Simulation summary

At the DFT-r2SCAN level, Na2SO3 (No. 147) shows an atomic volume of 13 Å³ per atom. Experiment gives it a volume of 13.10 Å³/atom (diffraction).
At the DFT-r2SCAN level, B2 RuAl (Pm-3m) shows an atomic volume of 13 Å³ per atom. As measured, it has a volume of 13.39 Å³/atom (diffraction).
At the r²SCAN0 level, Cd12Ge17B8O58 (P-4) shows an atomic volume of 11 Å³ per atom. Measurements on it find a volume of 11.02 Å³/atom (293 K, diffraction).
According to MS2, K2O2 (No. 64) has an atomic volume of 19 Å³ per atom. In the lab, it shows a volume of 19.10 Å³/atom (diffraction).
At the revPBE level, Zr5Pb3 (No. 193) shows an atomic volume of 24 Å³ per atom. In experiments on it, the volume is 23.04 Å³/atom (diffraction).
At the r²SCAN+rVV10 level, rock salt SmS (No. 225) (explicit 4f valence electrons) shows an atomic volume of 24 Å³ per atom. When it is measured, the volume is 23.15 Å³/atom (diffraction).
At the r²SCAN+D3 level, tetragonal zircon BiVO4 (I41/amd) shows an atomic volume of 14 Å³ per atom. Experimentally, BiVO4 (I41/amd) has a volume of 14.63 Å³/atom (diffraction).
At the PBE0 level, gamma-CuI (F-43m) shows an atomic volume of 28 Å³ per atom. Experiment gives CuI (F-43m) a volume of 27.74 Å³/atom (diffraction).
At the optB88-vdW level, monoclinic NaSbS2 shows an atomic volume of 24 Å³ per atom. When NaSbS2 (P-1) is measured, the volume is 23.95 Å³/atom (diffraction).
At the rVV10 level, Sr2Bi2O5 (No. 62) shows an atomic volume of 19 Å³ per atom.
At the PBE0 level, CeRh3 (No. 221) shows an atomic volume of 16 Å³ per atom. Experimentally, it has a volume of 16.28 Å³/atom (diffraction).
At the DFT-PBE level, CePt (No. 63) shows an atomic volume of 24 Å³ per atom. As measured, it has a volume of 23.78 Å³/atom (diffraction).
According to PET-OMATPES (a learned potential that was trained on r²SCAN), at its own relaxed structure and not DFT's, Ir2S3 (No. 60) has an atomic volume of 16 Å³ per atom.
According to HSE06+D3, Mo5Ge3 (No. 193) has an atomic volume of 14 Å³ per atom.
At the DFT-HSE06 level, CuHg(SeO3)2 (No. 14) shows an atomic volume of 16 Å³ per atom. Experimentally, it has a volume of 14.51 Å³/atom (293 K, diffraction).
At the HSE06+D3 level, tetragonal spinel LiZnNbO4 (No. 95) shows an atomic volume of 11 Å³ per atom. As measured, LiZnNbO4 (P4322) has a volume of 11.07 Å³/atom (293 K, diffraction).
At the DFT-PBE level, La3Ni (No. 62) shows an atomic volume of 30 Å³ per atom.
At the DFT-PBEsol level, TlInP2Se6 (No. 2) shows an atomic volume of 26 Å³ per atom. Measurements on it find a volume of 26.06 Å³/atom (175 K, diffraction).
According to optB88-vdW, CdSb (No. 61) has an atomic volume of 30 Å³ per atom. In the lab, it shows a volume of 28.46 Å³/atom (diffraction).
According to revPBE+D3, BiSbTeSe2 (No. 160) has an atomic volume of 28 Å³ per atom.
According to rVV10, body-centered cubic Li has an atomic volume of 20 Å³ per atom. Experiment gives it a volume of 21.63 Å³/atom (293 K, diffraction).
According to optB86b-vdW, RbPb2Cl5 (No. 14) has an atomic volume of 28 Å³ per atom.
According to SCAN, AlB2-type NbB2 (No. 191) has an atomic volume of 9 Å³ per atom.
At the LAK level, sillenite Bi12GeO20 shows an atomic volume of 17 Å³ per atom. In experiments on it, the volume is 15.82 Å³/atom (diffraction).
According to revPBE, Rb4Ge(P2S6)2 (No. 15) (remark: it relaxed far from the starting structure) has an atomic volume of 36 Å³ per atom. Measurements on it find a volume of 27.35 Å³/atom (293 K, diffraction).
At the PBE0 level, BiMn2O5 (No. 55) shows an atomic volume of 12 Å³ per atom. Measurements on it find a volume of 11.59 Å³/atom (diffraction).
At the revPBE+D3 level, Ru2Ge3 (P-4c2) shows an atomic volume of 15 Å³ per atom. Measurements on it find a volume of 14.76 Å³/atom (diffraction).
At the B3LYP level, NbN (Fm-3m) shows an atomic volume of 11 Å³ per atom. In experiments on NbN (Fm-3m), the volume is 10.50 Å³/atom (diffraction).
According to SCAN, zinc-blende BeSe (F-43m) has an atomic volume of 17 Å³ per atom.
According to r²SCAN+D4, TmPO4 (No. 141) has an atomic volume of 11 Å³ per atom. Experiment gives it a volume of 11.62 Å³/atom (diffraction).
At the OFR2 level, D024 TiPd3 (P63/mmc) shows an atomic volume of 15 Å³ per atom. When TiPd3 (Pm-3m) is measured, the volume is 13.94 Å³/atom (diffraction).
According to r²SCAN+D4, SrGa2O4 (No. 14) has an atomic volume of 14 Å³ per atom. In the lab, it shows a volume of 14.42 Å³/atom (diffraction).